First-principles data

* Sc4GaS3 (space group I4/mmm): r2SCAN+rVV10 surface energy for the energetically favored orientation and termination 0.91 J m⁻², work function ϕ of the energetically favoured termination of the easiest-to-form crystal face 3.50 eV
* Sc2SbSe (space group Pnma): DFT-r2SCAN magnetic moment per atom 0.0 μ_B/atom
* olivine-type Mg2SnS4: r2SCAN+rVV10 ΔEf -1.2 eV per atom
* potassium stannate(011) surface (space group Pnma): DFT-r2SCAN ionization potential 3.7 eV
* Th (space group Fm-3m): DFT-r2SCAN cell volume per atom 32 Å³ per atom; vs measured: volume 32.86 Å³/atom (diffraction)
* nickel monophosphide(111) surface (space group Pbca), non-spin-polarized: DFT-r2SCAN E_surf 1.3 J m⁻²
* Ga4V2O9 (space group P-3c1), (0001) surface: r2SCAN+U ionization potential 4.7 eV
* Sc4SiS3 (space group I4/mmm), C_{i}: DFT-r2SCAN C–host binding energy for a single guest atom -2.27 eV, partial atomic volume of a single added C atom 13.4 Å3, C-induced change in net cell magnetic moment (one atom added) 0.00 μB
* AgZn2AlSe4 (space group I-4), (103) surface: DFT-r2SCAN E_surf 0.5 J m⁻²
* rubidium cadmium chloride (space group Pnma): HSE06+D3 magnetic moment per atom 0.0 μ_B/atom
* ThSbTe (space group P4/nmm): DFT-r2SCAN modulus of rigidity 35 GPa, Young's modulus 90 GPa
* ZnInGaO4 (space group R3m), (10-14) surface: DFT-r2SCAN E_surf 1.3 J m⁻²